DFT results

Measurements on unstrained La2CoO4 (Cmce) find an ordered moment of 2.9 μB (for Co). Within PBE, tetragonal La2CoO4 (I4/mmm, #139) (uniaxial [100] strain of +1%) is found to have a density of states within about 0.2 eV of the Fermi energy of 0.454 states/eV per atom, a spin polarization around the Fermi energy of -67.58 % and a largest local magnetic moment (spin contribution) of 1.776 μ_B.
In the lab, unstrained TaO2F (perovskite-type with empty A site, Pm-3m) shows a band gap of 4.1 eV (powder, diffuse reflectance). Within HSE06@PBE, tantalum dioxide fluoride (P4_2/mmc, #131) (ε_biax = +3% in the (001) plane, all other strains zero) is found to have a calculated lowest direct bandgap of 4.152 eV.
CdBeSeTe (P3m1) was studied in PBEsol, where its V/N equals 24.9 Å^3/atom.
Within PBEsol, Na6SiWO8 (P2, #3) is found to have an average nearest-neighbor distance at the 6-coordinate Si site of 2.038 angstrom.
Within PBEsol, Ca2Ni6P5 (I4/mmm) (-3% uniaxial strain along [001]) is found to have an average lateral strain of 0.934 %.
GeSi3 (P2/m, #10) (+1% [100] uniaxial strain, lateral dimensions fixed) was studied in PBE, where its calculated band gap Eg equals 0.26 eV.
As measured, unstrained SrRuO3 (Pnma) has a band gap of 0 eV (a metal, no gap). SrRuO3 (Pnma) (-3% uniaxial strain along [001], other dimensions held) was studied in PBE, where its calculated band gap Eg equals 0.00 eV.
Pb2Cd2SnTe5 (R3m, #160) ((0001) biaxial strain, ε = +1.5%) was studied in PET-OMat-S (machine-learned potential), where its V/N equals 32.7 Å^3/atom.
Within r²SCAN, KTl2NiF6 (C2/m) is found to have a largest local magnetic moment (spin contribution) of 1.000 μ_B.
Within PBE, HfVO4 (I-4m2) is found to have a density of states within about 0.2 eV of the Fermi energy of 0.545 states/eV per atom, a spin polarization around the Fermi energy of 98.98 % and a largest local magnetic moment (spin contribution) of 1.140 μ_B.
LiAgPbN2 (P-4m2) was studied in PET-OMat-S (machine-learned potential), where its bulk modulus K equals 70 GPa.
Sr2ZrTiO6 (P4mm) was studied in PBEsol, where its E_f equals -3.27 eV per atom.
TaMoSe4 (P-6m2, #187) was studied in r²SCAN (remark: doubtful: it includes the strain energy of another functional's geometry), where its E_f equals -0.82 eV per atom.
vanadium(V) sulfide (Cmmm, #65) (at a pressure of 1.5 GPa) was studied in PBE, where its longest S bond length in the first coordination shell equals 2.417 angstrom and its volume change equals -1.998 %.
Within PBE, Cu8SbAs3 (Amm2, #38) (ε_biax = +1% in the (010) plane, all other strains zero) is found to have a density of states within about 0.4 eV of the Fermi energy of 0.339 states/eV per atom, a strain energy per atom of 2.034 meV per atom and an average in-plane stress (tensile positive) of 2.264 GPa.
As measured, unstrained BaTiO3 (phase not stated) has an electron mass of 10 m_e (smallest effective mass, slightly oxygen-deficient). Within GLLB-SC, rhombohedral barium titanium oxide (R3m, #160) (ε_biax = +2.4% in the (0001) plane, all other strains zero) is found to have a CBM effective mass of 2.52 m_e.